According to r²SCAN, CaSnS2 in P4/mmm, tetragonal has an elastic Debye temperature of 340.9 K.
At the r²SCAN level, TaIr2Co in Amm2, orthorhombic (same cell size and shape as MoIr2Co) shows an elastic Debye temperature of 431.9 K.
According to PET-OMAD-S (machine-learned potential), Mg2Sc2Pd3Pt9 in Fmm2, orthorhombic has an elastic Debye temperature of 310.7 K.
According to PBEsol, BaRa2In3Si3H3 in R3, rhombohedral has an elastic Debye temperature of 268.2 K.
According to PBEsol, MgNi2 in Pnma, orthorhombic has an elastic Debye temperature of 439.6 K.
According to PET-MAD-S 1.6 (machine-learned potential), Cu4Ag2Al9 in C2/m, monoclinic has an elastic Debye temperature of 364.3 K.
Experimentally, IrGe (Pnma) has a Debye temperature of 158 K (orthorhombic MnP-type, ceramic, calorimetric, low-temperature specific heat fit below 6 K). At the r²SCAN level, IrGe in Pnma, orthorhombic shows an elastic Debye temperature of 297.4 K.
At the MACE-MPA-0 (machine-learned potential) level, In3B2PAs4 in Imm2, orthorhombic shows an elastic Debye temperature of 218.6 K.
According to PBEsol, full-Heusler MnCo2Al has an elastic Debye temperature of 575.5 K.
At the r²SCAN level, Ti2CoSb in P21/m (on the lattice of Zr2CoSb) shows an elastic Debye temperature of 299.9 K.
At the r²SCAN level, AgCd2InS4 in I-42m, tetragonal shows an elastic Debye temperature of 209.7 K.
According to PBEsol, NaHgSe in C2/m, monoclinic has an elastic Debye temperature of 92.81 K.
According to r²SCAN, Sr4Ag3Ga in Pmm2, orthorhombic has an elastic Debye temperature of 172.9 K.
At the PBEsol level, Sc2SbSe in R-3m, rhombohedral shows an elastic Debye temperature of 342.4 K.
At the r²SCAN level, MgAgCd2Te4 in Ama2, orthorhombic shows an elastic Debye temperature of 136.5 K.
At the PBEsol level, TaIrCoZn in F-43m, cubic shows an elastic Debye temperature of 298.2 K.
As measured, InP (cubic, F-43m) has a Debye temperature of 420 K (300 K). At the PBEsol level, wurtzite indium(III) phosphide shows an elastic Debye temperature of 292.4 K.
According to r²SCAN, Zr3AlTe in Cmcm, orthorhombic has an elastic Debye temperature of 265.8 K.
According to r²SCAN, FeHf2Si2 in Immm, orthorhombic has an elastic Debye temperature of 456.4 K.
At the PET-OMat-S (machine-learned potential) level, In7GaAs4P4 in Pm shows an elastic Debye temperature of 267.8 K.
According to r²SCAN, Mo2WAl in P4/mmm, tetragonal has an elastic Debye temperature of 378.2 K.
According to bond-order (force field), Cd2SeTe in P3m1, trigonal has an elastic Debye temperature of 186.5 K.
At the HSE06 level, zinc indium selenide in P-42m, tetragonal shows an elastic Debye temperature of 218.7 K.
According to PBEsol, TiRuPtAl in I-4m2, tetragonal has an elastic Debye temperature of 428.2 K.